| crystal | space group | case | experimental value | method | remark | result |
|---|---|---|---|---|---|---|
| cubic Mo₂SrBaO₆ | Fm-3m | - | - | r2SCAN+rVV10 | - | calculated band gap 0.0 eV |
| orthorhombic CoRu₇ | Amm2 | +1% uniaxial deformation along [001], cell otherwise fixed | - | PET-OMat-S (machine-learned potential) | - | E_strained − E_unstrained 2.066 meV per atom; axial stress under uniaxial loading (tensile positive) 4.825 GPa |
| AlSb | F-43m | +1% biaxial strain in the (001) plane | unstrained AlSb (zincblende, F-43m): band gap 1.6 eV (0 K) | HSE06@PBE | - | calculated band gap 1.6 eV |
| orthorhombic ordered CsCl₀.₂₅Br₀.₇₅ | Cmmm | - | - | PET-MAD-S 1.6 (machine-learned potential) | without LO-TO splitting | highest phonon wavenumber at q = 0 (without LO–TO splitting) 114 cm-1 |
| cubic Zr₃HfBa₄O₁₂ | Im-3m | +2% biaxial strain in (001), no Poisson relaxation | - | PET-OMAD-S (machine-learned potential) | - | E_strained − E_unstrained 13.14 meV per atom; average in-plane normal stress (+ tensile, − compressive) 6.848 GPa |
| In3Ga5P8 | Pm | - | - | r2SCAN meta-GGA | - | reciprocal of the direction-averaged inverse hole effective mass 0.265 m₀ |
| chalcopyrite CuGaSe2 | I-42d | -1% uniaxial strain along [001] | unstrained CuGaSe2 (chalcopyrite, I-42d): density 5.56 g/cm³; unstrained CuGaSe2 (I-42d): a = 5.607, c = 10.99 Å | DFT (PBEsol) | - | a-axis length 5.590 Å; c-axis length 10.97 Å; mass density 5.644 g/cm^3; average nearest-neighbor distance 2.393 Å; shortest Ga–neighbor distance in the first coordination shell 2.431 Å; d_max from Ga to its first coordination shell 2.431 Å |
| orthorhombic VPbLa₃O₈ | Cmcm | - | - | PBE+U | - | calculated E_CBM − E_VBM over the mesh k-points only (may exceed the true E_g, taken as 0 if below 0.1 eV) 2.78 eV |
| MgPbAs2 | P3m1 | - | - | r2SCAN meta-GGA | - | E_form -0.2 eV atom⁻¹ |
| rhombohedral ordered InP₀.₂As₀.₈ | R3m | - | - | DFT (PBEsol) | - | mass density 5.429 g/cm^3; average nearest-neighbor distance 2.609 Å; a-axis length 4.280 Å; c-axis length 52.34 Å; ⟨d⟩ from the In site to its 4 NNs 2.620 Å |
| tetragonal ordered Cd₀.₅Zn₀.₅Te | P-4m2 | ε_biax = -3% in the (001) plane | - | revTPSS | - | average electron effective mass 0.09 m₀ |
| Hf2GeTiO8 | Pm | - | - | DFT (PBEsol) | - | cell volume per atom 11 Å3/atom |
| trigonal ordered In₀.₅Ga₀.₅N | P3m1 | - | - | DFT (PBE) | - | a-axis length 3.398 Å; c-axis length 5.562 Å; mass density 6.346 g/cm^3; average nearest-neighbor distance 2.017 Å; shortest Ga–neighbor distance in the first coordination shell 1.946 Å; d_max from Ga to its first coordination shell 2.051 Å |
| trigonal SiPI | P3m1 | - | - | DFT-LDA | doubtful: it includes the strain energy of another functional's geometry | E_form -0.2 eV atom⁻¹ |
| cubic BiRbO₃ | Pm-3m | - | - | DFT-LDA | - | cell volume per atom 15 Å3/atom |
| trigonal ordered CdSe₀.₅Te₀.₅ | P3m1 | ε_biax = -0.8% in the (0001) plane | - | bond-order (force field) | - | E_strained − E_unstrained 0.645 meV per atom; average in-plane normal stress (+ tensile, − compressive) -0.534 GPa |
| orthorhombic ReNb₂WS₈ | Pmm2 | -3% biaxial strain in (001), no Poisson relaxation | - | GFN1-xTB (tight binding) | doubtful: it relaxed to a cell whose proportions differ from the given one's by over 8% | electronic DOS in a window of about ±0.4 eV centered on the Fermi energy 0.424 states/eV per atom; E_strained − E_unstrained 14.88 meV per atom; average in-plane normal stress (+ tensile, − compressive) -5.703 GPa |
| TiMo3N2 | Imm2 | - | - | r2SCAN meta-GGA | - | electronic DOS in a window of about ±0.2 eV centered on the Fermi energy 0.339 states/eV per atom |
| tetragonal Fe₄HfAs₂ | P4₂/mnm | - | - | DFT (PBE) | - | cell volume per atom 13 Å3/atom |
| Na2V3S6Te | P-62m | - | - | DFT-LDA | - | electronic DOS in a window of about ±0.4 eV centered on the Fermi energy 0.388 states/eV per atom |
| orthorhombic PbCd₃S₄ | Cmmm | - | - | BLYP | doubtful: it includes the strain energy of another functional's geometry | E_form -0.5 eV atom⁻¹ |
| ZrTi3Si4 | Cc | - | - | DFT (PBE) | - | cell volume per atom 16 Å3/atom |
| orthorhombic In₅PS₄Cl₂ | Amm2 | - | - | r2SCAN meta-GGA | - | mass density 3.926 g/cm^3; average nearest-neighbor distance 2.569 Å; a-axis length 9.407 Å; b-axis length 9.365 Å; c-axis length 7.721 Å; average distance from the In site to the atoms in its nearest-neighbour shell 3.038 Å |
| rhombohedral HgCd₂Mg₂Te₅ | R3m | - | - | PET-MAD-S 1.6 (machine-learned potential) | - | second-order elastic constant C44 8.88 GPa |